Calculated properties

[PBEsol+SOC] Pd2Co3In2 in C2/m: average DOS within approximately ±0.2 eV of the Fermi level = 0.996 states/eV per atom, largest atomic spin magnetic moment = 1.538 μB, maximum absolute local orbital moment = 0.110 μB
[r²SCAN+SOC] rhombohedral AlNi2PtSc4 in R-3m, #166, ε_biax = -0.5% in the (0001) plane: average DOS within approximately ±0.2 eV of the Fermi level = 0.622 states/eV per atom
[DFT-r2SCAN] cubic GaRu3 in Pm-3m, #221: average DOS within approximately ±0.2 eV of the Fermi level = 1.411 states/eV per atom, average vF = 2.871 10⁵ m/s, arithmetic mean of the Voigt and Reuss shear moduli = 50.18 GPa, Young's modulus (Voigt–Reuss–Hill average) = 141.5 GPa, elastic stiffness coefficient c11 = 298.3 GPa, elastic stiffness coefficient c12 = 243.7 GPa
[HLE17] tetragonal Al3Mn4 in I4/mmm, #139: average DOS within approximately ±0.2 eV of the Fermi level = 0.890 states/eV per atom
[PBEsol+D3(BJ)] tetragonal InAu2Pu2 in P4/mbm, #127 (remark: not the ground state): average DOS within approximately ±0.2 eV of the Fermi level = 3.423 states/eV per atom, spin polarization ratio near the Fermi energy = 84.26 %, largest atomic spin magnetic moment = 4.896 μB
[DFT-r2SCAN] trigonal Sn2Cu2YBa in P-3m1, #164: average DOS within approximately ±0.2 eV of the Fermi level = 0.422 states/eV per atom
[HSEsol] TiCoPtZn in F-43m (remark: not the ground state): average DOS within approximately ±0.2 eV of the Fermi level = 0.241 states/eV per atom, spin polarization ratio near the Fermi energy = 95.78 %, largest atomic spin magnetic moment = 1.705 μB
[DFT-HSE06] tetragonal MnTbSb2 in P4/nmm, #129: average DOS within approximately ±0.2 eV of the Fermi level = 0.334 states/eV per atom, spin polarization ratio near the Fermi energy = 22.72 %, largest atomic spin magnetic moment = 6.164 μB
[DFT-r2SCAN] tetragonal Mn3TaZr2 in P4/mmm, #123, +1.6% axial strain along [001] at fixed cross-section: average DOS within approximately ±0.2 eV of the Fermi level = 1.148 states/eV per atom, largest atomic spin magnetic moment = 3.064 μB
[rVV10] Bi2Te3-type indium(III) telluride, [1-100], [11-20] shear strain component = +4.5%: average DOS within approximately ±0.2 eV of the Fermi level = 0.328 states/eV per atom, E_strained − E_unstrained = 4.078 meV per atom, shear stress τ = 0.890 GPa
[EV93] orthorhombic AlNi2Mn in Cmmm, #65, cell parameters taken from MnPt2Al: average DOS within approximately ±0.2 eV of the Fermi level = 0.485 states/eV per atom, average vF = 4.667 10⁵ m/s, spin polarization ratio near the Fermi energy = 3.71 %, largest atomic spin magnetic moment = 3.744 μB
[DFT-PBEsol] rhombohedral Er2SbSe in R-3m, #166: average DOS within approximately ±0.2 eV of the Fermi level = 3.864 states/eV per atom, average vF = 0.403 10⁵ m/s, spin polarization ratio near the Fermi energy = -96.78 %, largest atomic spin magnetic moment = 2.495 μB
[BLYP+SOC] hexagonal Co3Mn in P63/mmc, #194 (remark: doubtful): average DOS within approximately ±0.2 eV of the Fermi level = 1.369 states/eV per atom, largest atomic spin magnetic moment = 1.761 μB, maximum absolute local orbital moment = 0.025 μB; vs expt.: Co0.75Mn0.25 (alloy, Fm-3m): ordered moment = 0.6 μB (for Co, average moment)
[rVV10] CTe2 in Cmce, at 6 GPa: average DOS within approximately ±0.2 eV of the Fermi level = 0.224 states/eV per atom
[WC] tetragonal Nb5Hf2 in I4/mmm, #139: average DOS within approximately ±0.2 eV of the Fermi level = 1.508 states/eV per atom
[rSCAN] tetragonal PtTa8 in I4/mmm, #139: average DOS within approximately ±0.2 eV of the Fermi level = 0.714 states/eV per atom
[rMS-RPBEl] Pt5NiPdSi2 in I-4m2, +1% biaxial strain in the (001) plane: average DOS within approximately ±0.2 eV of the Fermi level = 0.682 states/eV per atom
[r²SCAN+rVV10] orthorhombic ZnCu2Ni6 in Fmmm, #69: average DOS within approximately ±0.2 eV of the Fermi level = 1.007 states/eV per atom, spin polarization ratio near the Fermi energy = -66.91 %, largest atomic spin magnetic moment = 0.597 μB
[DFT-r2SCAN] orthorhombic Ni4PtPdB2 in Amm2, #38, ε_biax = -0.8% in the (001) plane: average DOS within approximately ±0.2 eV of the Fermi level = 0.610 states/eV per atom, E_strained − E_unstrained = 1.100 meV per atom, mean biaxial stress (tension positive) = -2.137 GPa
[DFT-PBEsol] tetragonal Zn2CoMn in P4/mmm, #123: average DOS within approximately ±0.2 eV of the Fermi level = 0.754 states/eV per atom, average vF = 3.243 10⁵ m/s, spin polarization ratio near the Fermi energy = -50.72 %, largest atomic spin magnetic moment = 3.045 μB, E_MCA (positive: easy axis, negative: easy plane) = 0.002 meV per atom, volumetric magnetocrystalline anisotropy Kmc (positive for easy axis, negative for easy plane) = 0.023 MJ/m³
[vdW-DF] Ca2PdAu3In2 in P3m1, +1% biaxial strain in the (0001) plane: average DOS within approximately ±0.2 eV of the Fermi level = 0.467 states/eV per atom
[rMS-RPBEl] CaAu5Si2 in Immm, -1% uniaxial strain along [010]: average DOS within approximately ±0.2 eV of the Fermi level = 0.309 states/eV per atom
[EV93] tetragonal Pt4Cr in I4/m, #87 (remark: not the ground state): average DOS within approximately ±0.2 eV of the Fermi level = 1.431 states/eV per atom, spin polarization ratio near the Fermi energy = 37.24 %, largest atomic spin magnetic moment = 2.816 μB
[OFR2] KRuO3 in R-3, +4.5% biaxial strain in the (0001) plane (remark: doubtful: the average over energy may be far from the value at the Fermi level itself, and can even change the other way): average DOS within approximately ±0.2 eV of the Fermi level = 0.559 states/eV per atom